First-principles data

Calculations on Al₂In₃AsSb₄ (R3m) (biaxial ε∥ = -1%, (101̄0) plane) with r²SCAN0 yield a calculated Eg (direct) of 1.145 eV.
Calculations on TeSe₂ (C2) (under uniaxial strain of +1.6% in the [010] direction, other dimensions fixed) with HSE06+D3 yield a calculated Eg (direct) of 1.835 eV.
With HSE06+D3, we obtain for SO₂ (sulfur dioxide) (P2₁2₁2₁) a calculated Eg (direct) of 4.784 eV.
Calculations on Ba₂GeSe₄ (Ama2) with HSE06 yield a calculated Eg (direct) of 2.975 eV.
With r²SCAN+rVV10, we obtain for SnGe₃O₄ (P1) a calculated Eg (direct) of 2.301 eV.
With EV93, we obtain for TaCs₃S₂Se₂ (Fmm2) a calculated Eg (direct) of 2.811 eV.
With evGW@r²SCAN, we obtain for Ba₂KSbO₅ (Immm) a calculated Eg (direct) of 4.981 eV.
With HSE06, we obtain for SrHfO₃ (strontium hafnate) (R3̄) a calculated Eg (direct) of 6.249 eV. As measured, SrHfO3 (Pnma) has a band gap of 6.1 eV (film, spectroscopic ellipsometry).
With HSE06+D3(BJ), we obtain for W₂S₃Te (P3m1) (+1% [112̄0] uniaxial strain) a calculated Eg (direct) of 1.303 eV.
With DD-r²SCANH, we obtain for B3 beryllium telluride a calculated Eg (direct) of 4.766 eV. Experimentally, it has a smallest direct gap of 4.1 eV (zinc blende, 300 K, optical reflection).
With GW (G0W0 from HSE06), we obtain for Zn₃MgO₄ (I4̄2m) a calculated Eg (direct) of 3.813 eV. When Zn3MgO4 (alloy, P63mc) is measured, the band gap is 3.83 eV (film, optical absorption).
With AM05, we obtain for ZnZrF₆ (zinc hexafluorozirconate) (R3̄) (-1.6% [0001] uniaxial strain) a calculated Eg (direct) of 6.282 eV.
Calculations on AlSeCl₇ (P1) with LDA yield a calculated Eg (direct) of 2.615 eV.
Calculations on ZnGeN2 (R-3m) (+2% biaxial strain in the (10-10) plane) with HSE06 yield a calculated Eg (direct) of 1.962 eV. In the lab, unstrained ZnGeN2 (Pna21) shows a band gap of 3.2 eV (powder, diffuse reflectance at room temperature).
Calculations on PbHfO₃ (lead hafnate) (R3m) (-2.25% biaxial strain in (0001), no Poisson relaxation) with N12-SX yield a calculated Eg (direct) of 4.249 eV. In experiments on unstrained PbHfO3 (perovskite, Pbam), the band gap is 3.4 eV (optical measurement).
Calculations on PbScIO₆ (P312) with HISS yield a calculated Eg (direct) of 4.458 eV, a directional harmonic mean hole mass ⟨1/mh*⟩⁻¹ of 0.655 m_0, a G_Hill of 40.89 GPa, a Young's modulus (Voigt–Reuss–Hill average) of 108.0 GPa, a C11 of 207.9 GPa and a C12 of 116.1 GPa.